DFT results

| crystal | symmetry | measured | theory | result |
|---|---|---|---|---|
| rhombohedral Sc2SnS | R-3m, #166 | - | r2SCAN+rVV10 | bulk elastic modulus 88 GPa |
| orthorhombic Ra2TmInSe5 | Cmc21, #36 | - | r2SCAN+rVV10 | formation energy -1.87 eV/atom |
| elpasolite Cs2NaInF6 | - | volume 17.65 Å³/atom (diffraction) | r2SCAN0 | mean atomic volume 17.3 Å^3/atom |
| hexagonal IrAl3 | P63/mmc, #194 | - | r2SCAN | rms electron velocity at the Fermi level 5.52 10⁵ m/s; ħω_p,a 3.36 eV; plasma energy along the b direction 3.36 eV; plasma frequency ω_p along c 3.60 eV |